Simulation summary

AlBSb2 (space group C2/m, #12); rev-vdW-DF2; D_calc 5.163 g/cm3; average nearest-neighbor distance ⟨dNN⟩ 2.244 Å; cell parameter a 27.42 Å; lattice constant b 3.868 Å; unit-cell parameter c 6.902 Å; conventional-cell β 98.61 °
Nb; GGA-PBEsol; D_calc 8.808 g/cm3; average nearest-neighbor distance ⟨dNN⟩ 2.834 Å; cell parameter a 3.272 Å; mean bond length between the Nb site and its 8 nearest neighbours 2.834 Å [experimental value: density 8.6 g/cm³ (fibre), a = 3.3 Å (293 K, X-ray diffraction)]
Mn2Ag4GaPb (space group R-3m, #166); GGA-PBE; D_calc 9.203 g/cm3; average nearest-neighbor distance ⟨dNN⟩ 2.763 Å; cell parameter a 4.669 Å; unit-cell parameter c 23.46 Å; mean bond length between the Pb site and its 14 nearest neighbours 3.140 Å
TiSn2SiO8 (space group C2/m); GGA-PBE; D_calc 5.600 g/cm3; average nearest-neighbor distance ⟨dNN⟩ 1.895 Å; cell parameter a 9.205 Å; lattice constant b 6.116 Å; unit-cell parameter c 4.649 Å; conventional-cell β 90.41 °
ScAsSe2Te (space group R3m, #160); PBE+D3(BJ); D_calc 5.605 g/cm3; average nearest-neighbor distance ⟨dNN⟩ 2.713 Å; cell parameter a 3.873 Å; unit-cell parameter c 27.73 Å; mean bond length between the As site and its 6 nearest neighbours 2.840 Å
Na6GaAlF12 (space group R-3m, #166); GGA-PBEsol; D_calc 2.978 g/cm3; average nearest-neighbor distance ⟨dNN⟩ 2.024 Å; cell parameter a 5.720 Å; unit-cell parameter c 27.32 Å; avg. 1NN shell distance (Na site) 2.779 Å
Ca2NCl (space group P-3m1, #164); GGA-PBE; D_calc 2.747 g/cm3; average nearest-neighbor distance ⟨dNN⟩ 2.588 Å; cell parameter a 3.621 Å; unit-cell parameter c 6.899 Å; mean bond length between the Cl site and its 6 nearest neighbours 3.027 Å
CaAl2C2 (space group P2/m, #10); r²SCAN; D_calc 2.678 g/cm3; cell parameter a 4.241 Å; lattice constant b 3.177 Å; conventional-cell β 108.0 °
ordered In0.5Al0.5 (space group Cmmm, #65); GGA-PBE; D_calc 5.297 g/cm3; average nearest-neighbor distance ⟨dNN⟩ 3.126 Å; cell parameter a 4.536 Å; lattice constant b 4.556 Å; unit-cell parameter c 4.302 Å; mean bond length between the Al site and its 14 nearest neighbours 3.321 Å
Cd2AsI (space group P3m1); GGA-PBEsol; D_calc 6.286 g/cm3; average nearest-neighbor distance ⟨dNN⟩ 2.756 Å; cell parameter a 4.198 Å; unit-cell parameter c 7.385 Å; avg. 1NN shell distance (Cd site) 2.869 Å
Fe4N (space group Pm-3m); GGA-PBEsol; D_calc 7.850 g/cm3; average nearest-neighbor distance ⟨dNN⟩ 1.997 Å; cell parameter a 3.689 Å; shortest interatomic distance involving Fe 1.845 Å [experimental value: density 7.212 g/cm³ (E2_1 cubic), a = 3.795 Å]
purple plague (AuAl2) (space group Fm-3m), -0.75% uniaxial strain along [001]; GGA-PBEsol; D_calc 7.728 g/cm3; average nearest-neighbor distance ⟨dNN⟩ 2.597 Å; shortest Au–X distance (X in the first shell) 2.597 Å; distance from gold to the furthest atom in its first coordination sphere 2.597 Å; strain averaged over the two transverse directions 0.290 % [experimental value: unstrained AuAl2 (C1, Fm-3m): density 7.5 g/cm³]
Eu2ZnSe3 (space group I4/mmm, #139); rev-vdW-DF2; D_calc 6.453 g/cm3; average nearest-neighbor distance ⟨dNN⟩ 2.929 Å; cell parameter a 4.139 Å; unit-cell parameter c 18.21 Å; mean bond length between the Eu site and its 6 nearest neighbours 2.956 Å
Ca2CdSb (space group Amm2, #38); GGA-PBEsol; D_calc 4.520 g/cm3; average nearest-neighbor distance ⟨dNN⟩ 3.089 Å; cell parameter a 4.493 Å; lattice constant b 4.440 Å; unit-cell parameter c 11.58 Å; mean bond length between the Cd site and its 9 nearest neighbours 3.204 Å
MgLa3 (space group Pm-3m, #221); GGA-PBEsol; D_calc 5.779 g/cm3; average nearest-neighbor distance ⟨dNN⟩ 3.552 Å; cell parameter a 5.023 Å; mean bond length between the La site and its 12 nearest neighbours 3.552 Å
3C-SiC (space group F-43m, #216), +1.5% strain applied along the [110] axis; GGA-PBE; D_calc 3.138 g/cm3; average nearest-neighbor distance ⟨dNN⟩ 1.897 Å; shortest C–X distance (X in the first shell) 1.897 Å; distance from carbon to the furthest atom in its first coordination sphere 1.909 Å; strain averaged over the two transverse directions -0.220 % [experimental value: unstrained SiC (β (3C), F-43m): density 3.21 g/cm³ (293 K)]
Ru6PtNi (space group P-6m2); GGA-PBEsol; D_calc 13.51 g/cm3; average nearest-neighbor distance ⟨dNN⟩ 2.619 Å; cell parameter a 5.361 Å; unit-cell parameter c 4.248 Å; mean bond length between the Ru site and its 12 nearest neighbours 2.656 Å
Ge5C (space group P-62m); GGA-PBE; D_calc 5.393 g/cm3; average nearest-neighbor distance ⟨dNN⟩ 2.117 Å; cell parameter a 6.594 Å; unit-cell parameter c 6.136 Å; mean bond length between the C site and its 4 nearest neighbours 1.946 Å
VPtS4 (space group P-3m1, #164); rev-vdW-DF2; D_calc 5.732 g/cm3; average nearest-neighbor distance ⟨dNN⟩ 2.389 Å; cell parameter a 3.441 Å; unit-cell parameter c 10.57 Å; mean bond length between the V site and its 6 nearest neighbours 2.402 Å
TaWS4 (space group Cm); PBE+D3(BJ); D_calc 7.624 g/cm3; average nearest-neighbor distance ⟨dNN⟩ 2.423 Å; cell parameter a 11.98 Å; lattice constant b 3.233 Å; unit-cell parameter c 5.616 Å; conventional-cell β 99.03 °
WAs2 (space group C2/m, #12); r²SCAN; D_calc 10.84 g/cm3; average nearest-neighbor distance ⟨dNN⟩ 2.544 Å; cell parameter a 9.079 Å; lattice constant b 3.351 Å; unit-cell parameter c 7.715 Å; conventional-cell β 119.4 ° [experimental value: a = 9.085, b = 3.318, c = 7.69 Å (powder, X-ray diffraction, on the paper's own axes)]
SrBi2TiO6 (space group P4/mmm, #123); r²SCAN; D_calc 6.823 g/cm3; average nearest-neighbor distance ⟨dNN⟩ 2.311 Å; cell parameter a 4.293 Å; unit-cell parameter c 8.577 Å; mean bond length between the Bi site and its 6 nearest neighbours 2.146 Å
cubic perovskite PbTiO3; GGA-PBEsol; D_calc 8.366 g/cm3; average nearest-neighbor distance ⟨dNN⟩ 2.121 Å; cell parameter a 3.918 Å; mean bond length between the Ti site and its 6 nearest neighbours 1.959 Å [experimental value: a = 3.97 Å (cubic); PbTiO3 (P4mm): density 7.9 g/cm³ (single crystal)]
PbHfO3 (space group P4mm, #99); GGA-PBEsol; D_calc 10.28 g/cm3; average nearest-neighbor distance ⟨dNN⟩ 2.134 Å; cell parameter a 4.097 Å; unit-cell parameter c 4.172 Å; mean bond length between the Hf site and its 5 nearest neighbours 2.048 Å